[GGA-PBE] Ga4Eu (space group I4/mmm, no. 139): net magnetic moment μ = 1.4 Bohr magnetons per atom [experimental value: saturation moment per atom 1.4 μB (BaAl4-type tetragonal, single crystal, in a saturating field, 2 K, isothermal magnetisation)]